Computed values

antimony(III) sulfide (Sb2S3) (space group P2_1/c, No. 14), under biaxial strain of +1.6% in the (010) plane by HISS+SOC -> computed band gap 2.6 eV; vs lab value: unstrained Sb2S3 (stibnite, Pnma): band gap = 1.72 eV
anatase TiO2 (space group I41/amd) by DD-PBE0 -> computed band gap 3.6 eV; vs lab value: band gap = 3.2 eV (anatase)
Pb3CdSnS5 (space group R3m), +1% uniaxial strain along [0001] by RS-DDH -> computed band gap 0.6 eV
trimagnesium dinitride (Mg3N2) (space group P6_3/mmc, No. 194), +3% equibiaxial strain in (0001), other strain components zero by revPBE0 -> computed band gap 2.9 eV; vs lab value: unstrained Mg3N2 (Ia-3): band gap = 2.8 eV
ScGaCO (space group R-3m) by r2SCAN-L -> computed band gap 0.7 eV
B4N3P (space group Cm, No. 8) by r2SCANh -> computed band gap 1.7 eV
Nb3Fe2Pd (space group P4/mmm, No. 123) by LDA -> computed band gap 0.0 eV
RhAgCu4 (space group F-43m, No. 216) by r2SCAN -> computed band gap 0.0 eV
Nb2Pd (space group Fmmm, No. 69), under biaxial strain of -1% in the (100) plane by HSE12s -> computed band gap 0.0 eV
ScCu2Zn (space group Fm-3m, No. 225), in the unit cell of ScAu2Zn by HSE06 -> computed band gap 0.0 eV
Li2YAlSeS3 (space group Pm, No. 6) by M06-HF -> computed band gap 6.8 eV
ordered InP0.5As0.25Sb0.25 (space group P3m1, No. 156), at a pressure of 1 GPa by r2SCAN+D3(BJ) -> computed band gap 0.0 eV
CaZnGa2Al (space group I-4m2, No. 119), +3% equibiaxial strain in (001), other strain components zero by PBEsol -> computed band gap 0.0 eV
Sc2MnRu2Sn (space group P-3m1, No. 164) by HSE06 -> computed band gap 0.0 eV
ordered ZrSi0.5Ge0.5O4 (space group I-4m2, No. 119), under biaxial strain of +1% in the (110) plane by rMGGAC -> computed band gap 5.3 eV
ordered Sn0.4Ge0.6S0.4Se0.6 (space group R3m, No. 160), at a pressure of 2 GPa by HSE06 -> computed band gap 0.2 eV
InSbO3 (space group R3m, No. 160), at a pressure of 1.5 GPa by HSE06 -> computed band gap 4.4 eV
Li5Cu3 (space group P4/mmm, No. 123), in the unit cell of Au5Cu3 by HSE06 -> computed band gap 0.0 eV
LiCaCl3 (space group R3c, No. 161) by HSE06 -> computed band gap 7.1 eV
CaLaGa4 (space group Imm2, No. 44) by WC -> computed band gap 0.0 eV
VWCuPt (space group Pmmm, No. 47) by HSE12s -> computed band gap 0.0 eV
Au2GeSe3 (space group Imm2, No. 44) by HSE06 -> computed band gap 0.0 eV
Pb3Zn2S5 (space group R-3m) by r2SCAN -> computed band gap 0.5 eV
silicon(IV) selenide (SiSe2) (space group I-42d, No. 122) by DSH -> computed band gap 3.7 eV; vs lab value: SiSe2 (phase not stated): band gap = 2.4 eV